DFT results

1. ordered In₀.₂₅Ga₀.₇₅Sb (R3m, No. 160): HSE06 hybrid DFT calculated band gap 0.34 eV [experiment: In0.25Ga0.75Sb (alloy, F-43m): band gap = 0.5 eV (polycrystal, 300 K, electrical and optical)]
2. Ga₃PdIr₂ (P4/mmm, No. 123): SCAN D(E) averaged from about 0.2 eV below to about 0.2 eV above EF 0.212 states/eV per atom
3. Hf4Nb4InSn (Cmmm): optB86b-vdW D(E) averaged from about 0.2 eV below to about 0.2 eV above EF 0.852 states/eV per atom
4. antiperovskite Mg₃NSb: PET-OMAD-S (machine-learned potential) bulk modulus B0 84 GPa
5. BaO2 (Immm): vdW-DF2 cell volume per atom 19.6 Å3/atom [experiment: BaO2 (I4/mmm): volume = 16.52 Å³/atom (diffraction)]
6. ordered Ba₀.₅Sr₀.₅IBr (Pmn2₁, No. 31): mTASK electron band mass 0.58 m_0
7. ordered In₀.₅Al₀.₅As₀.₇₅P₀.₂₅ (Amm2, No. 38): r2SCAN meta-GGA cell volume per atom 24.8 Å3/atom
8. GaRuMg (Pmmm, No. 47), +2.4% biaxial strain in the (100) plane, other dimensions held: HSE06 hybrid DFT D(E) averaged from about 0.2 eV below to about 0.2 eV above EF 0.390 states/eV per atom, average electron speed at the Fermi level 6.492 10⁵ m/s, strain energy 14.18 meV atom⁻¹, average in-plane stress (tensile positive) 4.937 GPa